First-principles data

crystal & space group & case & method & remark & calculated bandgap energy [eV] & experiment \\
\hline
TaWS8 & P422 & - & DFT-r2SCAN & - & 0.0 & - \\
BP & #187 & biaxially strained by -2% in the (0001) plane & HSE06@PBE & doubtful: the k-points may have missed a band edge, or a crossing of bands & 1.0 & unstrained BP (F-43m): band gap = 2.0 eV (298 K) \\
HfPtSe$_4$ & #10 & biaxially strained by -0.5% in the (100) plane & mBJ & - & 0.6 & - \\
marcasite-type RuAs$_2$ & #58 & under uniaxial strain of +0.75% in the [010] direction & DFT-PBEsol & - & 0.4 & unstrained RuAs2 (Pnnm): band gap = 0.8 eV (powder, 300 K, optical reflectance) \\
SnGe$_2$O$_6$ & #5 & biaxially strained by +2% in the (010) plane & DFT-PBEsol & - & 2.5 & - \\
TaSnO$_4$ & #65 & pressurized to 3 GPa & AM05 & - & 0.0 & - \\
GaPO4 & C2221 & +1.6% uniaxial strain along [010] & DFT-PBE & - & 4.6 & unstrained GaPO4 (P3121): band gap = 7.1 eV \\
Nb$_3$Te$_4$ & #176 & under uniaxial strain of -1% in the [1$\bar{1}$00] direction & WC & - & 0.0 & unstrained Nb3Te4 (Nb3Te4 type, P63/m): band gap = 0 eV (a metal, no gap) \\
B2 MgSc & Pm-3m & +0.8% uniaxial strain along [110] & DFT-r2SCAN & - & 0.0 & - \\
In$_2$PAs & #156 & - & DFT-PBE & - & 0.3 & - \\
Pt2Ni3Cu5 & C2/m & - & WC & - & 0.0 & - \\
BaSrZr2O6 & Fm-3m & -2.4% biaxial strain in the (001) plane, other dimensions held & DFT (LDA) & - & 3.3 & - \\